First-principles data

Within r2SCAN, Zr₃Mn₂Au in P4/mmm, #123 is found to have a lowest optical phonon frequency at Γ (imaginary shown as negative) of 63.74 1/cm.

Within HISS, neutral carbon at an interstitial site in Ti₃W₅ in C2/m, #12 (24-atom host supercell) is found to have a mean density of states in a window of roughly ±0.4 eV centred on EF of 0.575 states/eV per atom.

Within r2SCAN+rVV10, Ta₄MoCr in P4/mmm, #123 is found to have an average volume per atom of 16.3 Å³ per atom.

Within MACE-MPA-0 (machine-learned potential), an iron substitutional on iridium in TaIrNiZn in I-4m2, #119 (1 in every 8 substituted) is found to have a substitution energy E_sub of 1.23 eV.

MgNi₄As₂(001) surface in P4₂/mnm, #136 (9.1 Å slab) was studied in PBEsol, where its theoretical band gap equals 0.00 eV.

A (100)-oriented surface of BaZnO₂ (barium zincate) in Pna2₁, #33 (9.5 Å slab) was studied in LDA, where its EA equals 1.45 eV.

θ-alumina was studied in PBEsol, where its average volume per atom equals 9.4 Å³ per atom. In the lab, it shows a volume of 9.37 Å³/atom (diffraction).

Within PET-OMAD-S+D3(BJ) (machine-learned potential), a (10-11)-oriented surface of Cs₃Bi₂Cl₉ (cesium nonachlorodibismuthate) in P321, #150 (10.8 Å slab) (remark: doubtful) is found to have a γ_surf of 0.24 J m⁻².

Within SG4, an oxygen substitutional on carbon in Zr₃AlC₂ MAX phase (1 in every 12 substituted) is found to have a mean density of states in a window of roughly ±0.4 eV centred on EF of 0.313 states/eV per atom.

Within HSE06, RbLi₂F₃(100) surface in I4/mmm, #139 (7.7 Å slab) is found to have an E_vac − E_VBM of 8.28 eV.

A neutral germanium vacancy in Zr₃Ge₂ in P4/mbm, #127 (30-atom host supercell) was studied in PBEsol, where its mean density of states in a window of roughly ±0.4 eV centred on EF equals 0.796 states/eV per atom.

Pd₇Ni₅ in C2/m, #12 was studied in MEAM (force field) (remark: without LO-TO splitting), where its top zone-centre optical mode equals 236 1/cm.